Calculated properties

Q: What does LDA give for RbO (space group Immm)?
A: The volume is 21 Å3/atom.

Q: What does PBE give for Ru₂ScKO₆ (space group Amm2, No. 38)?
A: The volume is 12 Å3/atom.

Task: estimate the PET-OMat-S (machine-learned potential) result for spinel In₂MgO₄ (space group Fd3̄m, No. 227).
Answer: volume 13 Å3/atom

Q: What does optB88-vdW give for Au₂AgSb (space group R3̄m, No. 166) (at 4.5 GPa)?
A: The volume is 20 Å3/atom.

Q: What does PBE give for WC-type NbN (+2% strain applied along the [11̄00] axis)?
A: The volume is 11 Å3/atom.
Measurements on unstrained NbN (P-6m2) find a volume of 10.44 Å³/atom (diffraction).

Task: estimate the PBE result for PdLiSi₂ (space group Cmcm, No. 63).
Answer: volume 16 Å3/atom

Task: estimate the PET-OMat-S (machine-learned potential) result for Au2AgInSn4 (space group P2/m).
Answer: volume 26 Å3/atom

Task: estimate the MACE-MPA-0 (machine-learned potential) result for VTaO₅ (space group Pm, No. 6).
Answer: volume 13 Å3/atom
Experimentally, VTaO5 (Pnma) has a volume of 16.19 Å³/atom (diffraction).